{"formula": "CTe14", "sg": "R-3m, rhombohedral", "xc": "r2SCAN+D3(BJ)", "CBM effective mass [m₀]": 0.26}
{"formula": "Mg3HgZn2S6", "sg": "Cm, monoclinic", "xc": "PET-OMAD-S (machine-learned potential)", "E_f [eV atom⁻¹]": -1.01}
{"formula": "CI2OS", "sg": "P21/c, monoclinic", "xc": "rMS-RPBEl", "remark": "doubtful: it includes the strain energy of another functional's geometry", "E_f [eV atom⁻¹]": -0.09}
{"formula": "Cs2NaVI6", "sg": "P-3m1, trigonal", "xc": "LDA", "spin polarisation of the electronic states near the Fermi level [%]": 100, "maximum spin magnetic moment on a single atom [μ_B]": 1.876}
{"formula": "UPt4B", "sg": "P6/mmm", "case": "+0.5% biaxial strain in the (11-20) plane", "xc": "r2SCAN", "theoretical bandgap energy [eV]": 0.00}
{"formula": "YCuCoP2", "sg": "I-4m2", "xc": "PET-OMat-S (machine-learned potential)", "volume [A^3/atom]": 14.4}
{"formula": "Nb2CN", "sg": "P-3m1, trigonal", "case": "+0.75% isotropic strain within the (10-10) plane", "xc": "r2SCAN", "volume [A^3/atom]": 11.0}
{"formula": "Mg3Zn3Se4Te2", "sg": "P3m1, trigonal", "xc": "PBEsol", "θ_D from elastic constants [K]": 224.8}
{"formula": "Lu2C", "sg": "R-3m, rhombohedral", "xc": "CHGNet 0.3.0 (machine-learned potential)", "volume [A^3/atom]": 21.2}
{"formula": "SbNiF6", "sg": "R-3, rhombohedral", "case": "under 4.5 GPa", "xc": "r2SCAN", "lattice parameter along the a axis [Å]": 4.874, "c-axis lattice parameter [Å]": 14.09, "mass density [g/cm^3]": 5.061, "avg. NN distance r_NN [Å]": 1.976, "shortest Ni nearest-neighbour distance [Å]": 1.970, "longest center-to-vertex distance in the Ni coordination polyhedron [Å]": 1.970}
{"formula": "RuInO4", "sg": "P21/c, monoclinic", "xc": "r2SCAN", "volume [A^3/atom]": 11.8}
{"formula": "ZrGaZn2", "sg": "I4/mmm, tetragonal", "xc": "PBEsol", "E_f [eV atom⁻¹]": -0.26}
{"formula": "CrHfCN", "sg": "Fdd2, orthorhombic", "xc": "GAM", "average DOS within approximately ±0.4 eV of the Fermi level [states/eV per atom]": 0.331, "spin polarisation of the electronic states near the Fermi level [%]": 61.69, "maximum spin magnetic moment on a single atom [μ_B]": 2.801}
{"formula": "L12 TiCo3", "case": "uniaxial strain ε = +0.8% along [111]", "xc": "PBEsol+DMFT", "largest persistent d-electron local moment in the paramagnet [μ_B]": 0.337, "largest instantaneous d-shell magnetic moment [μ_B]": 1.616, "quasiparticle mass enhancement 1/Z": 1.643}
{"formula": "BaMgAg2Al", "sg": "C2, monoclinic", "xc": "PET-OMAD-S (machine-learned potential)", "E_f [eV atom⁻¹]": -0.20}
{"formula": "C5H13N3O3", "sg": "P-1, triclinic", "case": "+1% isotropic strain within the (001) plane", "xc": "rVV10", "remark": "doubtful: the cell isn't fully relaxed", "volume [A^3/atom]": 8.9, "observed": "unstrained C5H13N3O3 (P-1): volume = 9.02 Å³/atom (120 K, diffraction)"}
{"formula": "Hf3PtSe8", "sg": "P1, triclinic", "case": "Cm ordering", "xc": "rev-vdW-DF2", "remark": "doubtful: a label or description may not fit the structure that was computed", "relative energy E_rel (reference: C2/m ordering) [meV atom⁻¹]": 0.005}
{"formula": "GeH3BCl5PSn", "sg": "P21/m, monoclinic", "case": "under 1 GPa", "xc": "r2SCAN+rVV10", "CBM effective mass [m₀]": 1.03}
{"formula": "Ba2Pd2SeS3", "sg": "C2, monoclinic", "xc": "r2SCAN", "CBM effective mass [m₀]": 0.53}
{"formula": "CaAuAs", "sg": "P-6m2, hexagonal", "case": "uniaxial strain ε = +1.2% along [1-100]", "xc": "PBEsol+D3(BJ)", "volume [A^3/atom]": 21.3}
{"formula": "Sn5Si3", "sg": "P-4m2, tetragonal", "xc": "r2SCAN", "theoretical bandgap energy [eV]": 0.00}
{"formula": "TaSn", "sg": "F-43m", "xc": "LAK", "average DOS within approximately ±0.2 eV of the Fermi level [states/eV per atom]": 1.014, "mean magnitude of the group velocity on the Fermi surface [10⁵ m/s]": 3.047}
{"formula": "LaFe4Al8", "sg": "I4/mmm", "case": "at 5 GPa", "xc": "r2SCAN+rVV10", "volume [A^3/atom]": 14.5}
{"formula": "CaPb2S3", "sg": "I4/mmm, tetragonal", "xc": "LDA", "directional harmonic mean hole mass ⟨1/m_h*⟩⁻¹ [m₀]": 0.154}